Calculated properties

Within PET-OMAD-S (machine-learned potential), Hf7NbSi8 (space group Pmmm, #47) (remark: without LO-TO splitting) is found to have a highest-frequency Γ mode without LO–TO splitting of 348 cm⁻¹.

Sc3In3AlN7 (space group Cm) was studied in MACE-MPA-0 (machine-learned potential) (remark: without LO-TO splitting), where its highest-frequency Γ mode without LO–TO splitting equals 569 cm⁻¹.

InGaPAs (space group Pmm2) (-1.5% biaxial strain in the (001) plane) was studied in LDA (remark: without LO-TO splitting), where its highest-frequency Γ mode without LO–TO splitting equals 338 cm⁻¹.

Experiment gives AlN (F-43m) a highest zone-centre phonon of 646 cm⁻¹ (film, infrared spectroscopic ellipsometry). Within PBEsol, AlN (aluminum nitride) (remark: without LO-TO splitting) is found to have a highest-frequency Γ mode without LO–TO splitting of 715 cm⁻¹.